* LiCo4GaO8 (R-3m): r2SCAN+U theoretical density 5.72 g/cc, E_hull (compound itself excluded from the hull) 21 meV atom⁻¹
* Cu10Hf7 (Cmce, orthorhombic): DFT-r2SCAN total magnetic moment per atom 0.0 Bohr magnetons per atom
* Y3Te2Se2 (C2/m, monoclinic): r2SCAN+rVV10 theoretical density 5.50 g/cc, E_hull (compound itself excluded from the hull) 6 meV atom⁻¹, cohesive energy per atom 5.27 eV/atom, DOS at the Fermi level 0.28 per eV per atom
* Ga3Ir2 (Pbcn, orthorhombic): DFT-r2SCAN charge-current spin polarization P_j (majority spin positive) 0.00 %, min. plasma freq. over all directions 2.09 eV, max. eigenvalue of the ω_p tensor 3.13 eV, ρ_0λ 28.7 10⁻¹⁶ Ω m², best-axis resistivity scaling figure of merit ρ_0 × λ 19.6 10⁻¹⁶ Ω m², resistivity–mean free path product along the least favorable axis 38.7 10⁻¹⁶ Ω m²
* Cu6WO12 (R-3), (0001) surface: DFT-r2SCAN γ_surf 0.0 J m⁻²
* 8H-SiC: DFT-r2SCAN (remark: without LO-TO splitting) highest Γ-point phonon frequency 965 cm-1; vs experiment: SiC (3-layer polytype, F-43m): highest zone-centre phonon = 795 cm⁻¹ (Raman)
* MgLa3O (Pm-3m, cubic): r2SCAN+rVV10, for the best-conducting or the mean polarisation (remark: above a zero of ε1 at 1.44 eV that is too damped to count) energy of the lowest-lying plasmon mode for the most conducting or the mean polarization 5.61 eV
* Ge3SiTe6 (P1): r2SCAN+rVV10 incompressibility 14 GPa